Simulation summary

Task: estimate the GGA-PBEsol result for ordered Cd0.75Hg0.25Se [Cm, monoclinic].
Answer: calculated density 6.265 g/cc, mean NN distance 2.633 Å, lattice parameter a 15.92 Å, lattice constant b 4.316 Å, c 7.452 Å and lattice angle β of the conventional cell 117.9 deg

Task: estimate the GGA-PBE result for Hf1 N3 Ta1 Ti1 [Imm2, orthorhombic].
Answer: calculated density 11.56 g/cc, mean NN distance 2.177 Å, lattice parameter a 3.117 Å, lattice constant b 4.400 Å, c 9.414 Å and average distance from the Ta site to its 6 nearest neighbors 2.216 Å

Task: estimate the GGA-PBEsol result for Cd3 P1 Sb1 [Cmme, orthorhombic].
Answer: calculated density 6.309 g/cc, mean NN distance 2.688 Å, lattice parameter a 7.991 Å, lattice constant b 9.783 Å, c 6.598 Å and average distance from the Sb site to its 6 nearest neighbors 2.965 Å

Q: What does GGA-PBEsol give for Zr3HfS8 [R-3m]?
A: The calculated density is 5.339 g/cc, the mean NN distance is 2.533 Å, the lattice parameter a is 4.693 Å, the c is 34.66 Å and the average distance from the S site to its 4 nearest neighbors is 2.683 Å.

Q: What does GGA-PBEsol give for Li2RhGaO4 [P-3m1]?
A: The calculated density is 4.623 g/cc, the mean NN distance is 1.830 Å, the lattice parameter a is 3.061 Å, the c is 11.09 Å and the average distance from the Ga site to its 6 nearest neighbors is 2.034 Å.

Task: estimate the PBE+D3(BJ) result for ordered Sn0.5Ge0.5Se2 [C2, monoclinic].
Answer: calculated density 5.901 g/cc, mean NN distance 2.629 Å, lattice parameter a 12.94 Å, lattice constant b 7.470 Å, c 13.46 Å and lattice angle β of the conventional cell 118.7 deg

Q: What does GGA-PBEsol give for Ga1 In2 N4 Sc1 [P3m1, trigonal]?
A: The calculated density is 5.874 g/cc, the mean NN distance is 2.053 Å, the lattice parameter a is 3.436 Å, the c is 11.07 Å and the average distance from the Sc site to its 4 nearest neighbors is 2.082 Å.

Task: estimate the r2SCAN+D3(BJ) result for Hf4 Pt1 S2 Se8 [P3m1, trigonal].
Answer: calculated density 7.425 g/cc, mean NN distance 2.610 Å, lattice parameter a 3.716 Å, c 30.02 Å and average distance from the Pt site to its 6 nearest neighbors 2.510 Å

Q: What does GGA-PBEsol give for Co2 Ni1 S4 [Fd-3m, cubic] (uniaxially strained by -1.5% along [001])?
A: The calculated density is 5.235 g/cc, the mean NN distance is 2.153 Å, the shortest bond length from Co to its first coordination sphere is 2.208 Å, the distance from Co to its farthest first-shell neighbor is 2.219 Å and the mean transverse strain ε_trans is 0.479 %.

Task: estimate the GGA-PBEsol result for Co1 Mg1 O8 Ti4 [F-43m, cubic].
Answer: calculated density 4.521 g/cc, mean NN distance 1.965 Å, lattice parameter a 8.395 Å and average distance from the Co site to its 4 nearest neighbors 1.922 Å

Q: What does GGA-PBEsol give for Cd1 Ni1 Se1 Te1 [Cm, monoclinic]?
A: The calculated density is 6.290 g/cc, the mean NN distance is 2.408 Å, the lattice parameter a is 6.995 Å, the lattice constant b is 4.049 Å, the c is 7.414 Å and the lattice angle β of the conventional cell is 108.3 deg.

Q: What does rev-vdW-DF2 give for Bi2 Ge1 Sb2 Se7 [P-3m1, trigonal]?
A: The calculated density is 6.579 g/cc, the mean NN distance is 2.864 Å, the lattice parameter a is 4.094 Å, the c is 22.38 Å and the average distance from the Se site to its first coordination shell is 2.926 Å.

Q: What does r²SCAN give for Ba3 Hf1 O9 Ti2 [P-3m1, trigonal]?
A: The calculated density is 6.910 g/cc, the mean NN distance is 2.167 Å, the lattice parameter a is 5.728 Å, the c is 7.021 Å and the average distance from the Ba site to its 12 nearest neighbors is 2.865 Å.

In experiments on Co2 Zr1 (Fd-3m), the density is 8.46 g/cm³ and a = 6.94 Å (MgCu2 type).
Q: What does GGA-PBEsol give for Co2 Zr1 [Fd-3m, cubic]?
A: The calculated density is 8.836 g/cc, the mean NN distance is 2.542 Å, the lattice parameter a is 6.799 Å and the average distance from the Co site to its 6 nearest neighbors is 2.404 Å.

In the lab, unstrained AgF (rock salt (B1), Fm-3m) shows a density of 7.076 g/cm³.
Q: What does LDA give for rock salt AgF [Fm-3m, cubic] (uniaxially strained by -2.4% along [001])?
A: The calculated density is 7.696 g/cc, the mean NN distance is 2.337 Å, the shortest bond length from F to its first coordination sphere is 2.337 Å, the distance from F to its farthest first-shell neighbor is 2.420 Å and the mean transverse strain ε_trans is 1.099 %.

Q: What does GGA-PBEsol give for Br3 Cd2 Cs2 F3 [R-3m, rhombohedral]?
A: The calculated density is 5.217 g/cc, the mean NN distance is 2.679 Å, the lattice parameter a is 7.094 Å, the c is 17.25 Å and the average distance from the F site to its 2 nearest neighbors is 2.295 Å.

Task: estimate the rev-vdW-DF2 result for InB5As6 [Amm2].
Answer: calculated density 4.312 g/cc, mean NN distance 2.008 Å, lattice parameter a 7.225 Å, lattice constant b 3.489 Å, c 18.89 Å and average distance from the In site to its 3 nearest neighbors 2.383 Å

Q: What does LDA give for As1 Ga1 In1 N1 [P3m1, trigonal]?
A: The calculated density is 6.277 g/cc, the mean NN distance is 2.214 Å, the lattice parameter a is 3.565 Å, the c is 6.573 Å and the average distance from the N site to its 4 nearest neighbors is 2.120 Å.

Experiment gives SrF2 (Fm-3m) a density of 4.28 g/cm³ (CaF2 type, powder, 301 K, X-ray diffraction) and a = 5.794 Å (fluorite type (C1)).
Q: What does GGA-PBE give for cubic SrF2 [Fm-3m]?
A: The calculated density is 4.137 g/cc, the mean NN distance is 2.539 Å, the lattice parameter a is 5.864 Å and the average distance from the Sr site to its 8 nearest neighbors is 2.539 Å.

Task: estimate the GGA-PBE result for Li2 Nb1 O6 Ta1 [P4mm, tetragonal].
Answer: calculated density 4.999 g/cc, mean NN distance 1.942 Å, lattice parameter a 3.940 Å, c 8.212 Å and average distance from the Li site to its 12 nearest neighbors 2.708 Å

Task: estimate the GGA-PBEsol result for PbZnSSe [R3m].
Answer: calculated density 5.888 g/cc, mean NN distance 2.510 Å, lattice parameter a 3.912 Å, c 24.50 Å and average distance from the Zn site to its 4 nearest neighbors 2.392 Å

Task: estimate the GGA-PBEsol result for Hf2 N5 Nb2 Ru1 [R3m, rhombohedral].
Answer: calculated density 11.16 g/cc, mean NN distance 2.175 Å, lattice parameter a 3.160 Å, c 36.85 Å and average distance from the Ru site to its 6 nearest neighbors 2.131 Å

Task: estimate the GGA-PBEsol result for Ca1 Cd1 O2 [P-4m2, tetragonal].
Answer: calculated density 4.599 g/cc, mean NN distance 2.213 Å, lattice parameter a 3.747 Å and average distance from the Ca site to its 4 nearest neighbors 2.227 Å

Q: What does GGA-PBE give for Cd1 Mn1 Se2 [P-3m1, trigonal] (remark: not the ground state)?
A: The calculated density is 6.106 g/cc, the mean NN distance is 2.776 Å, the lattice parameter a is 3.960 Å, the c is 6.514 Å and the average distance from the Se site to its 6 nearest neighbors is 2.808 Å.

Task: estimate the GGA-PBE result for Al3 Ge2 Ni5 [P4/mmm, tetragonal].
Answer: calculated density 6.915 g/cc, mean NN distance 2.522 Å, lattice parameter a 2.933 Å, c 14.51 Å and average distance from the Ge site to its 8 nearest neighbors 2.548 Å

When AlRu (Pm-3m) is measured, the density is 7.95 g/cm³ (B2) and a = 2.992 Å (quoted from Fleischer et al.).
Q: What does GGA-PBEsol give for B2 AlRu?
A: The calculated density is 8.034 g/cc, the mean NN distance is 2.581 Å, the lattice parameter a is 2.980 Å and the average distance from the Al site to its 8 nearest neighbors is 2.581 Å.

Q: What does GGA-PBEsol give for YIn2GaO6 [R3]?
A: The calculated density is 6.564 g/cc, the mean NN distance is 2.059 Å, the lattice parameter a is 5.442 Å, the c is 14.33 Å and the average distance from the Y site to its 6 nearest neighbors is 2.275 Å.

Q: What does GGA-PBE give for Zr2Nb2Si3Ge [Pm]?
A: The calculated density is 6.449 g/cc, the mean NN distance is 2.580 Å, the lattice parameter a is 5.221 Å, the lattice constant b is 3.788 Å, the c is 6.837 Å and the lattice angle β of the conventional cell is 90.06 deg.

When TaB2 (P6/mmm) is measured, the density is 12.6 g/cm³ (298 K) and a = 3.078 Å (hexagonal).
Task: estimate the GGA-PBEsol result for AlB2-type TaB2 [P6/mmm, hexagonal].
Answer: calculated density 12.39 g/cc, mean NN distance 1.997 Å, lattice parameter a 3.088 Å, c 3.288 Å and average distance from the Ta site to its 12 nearest neighbors 2.425 Å

Task: estimate the GGA-PBEsol result for Al2 Ir1 [Fm-3m, cubic].
Answer: calculated density 8.177 g/cc, mean NN distance 2.532 Å, lattice parameter a 5.848 Å and average distance from the Ir site to its 8 nearest neighbors 2.532 Å

Q: What does r²SCAN give for Al1 La2 O7 Ta1 [Cmmm, orthorhombic]?
A: The calculated density is 6.329 g/cc, the mean NN distance is 2.115 Å, the lattice parameter a is 7.588 Å, the lattice constant b is 10.93 Å, the c is 3.782 Å and the average distance from the Al site to its 8 nearest neighbors is 2.467 Å.

Q: What does GGA-PBEsol give for MoCo2 [Fd-3m]?
A: The calculated density is 10.18 g/cc, the mean NN distance is 2.443 Å, the lattice parameter a is 6.534 Å and the average distance from the Mo site to its 16 nearest neighbors is 2.739 Å.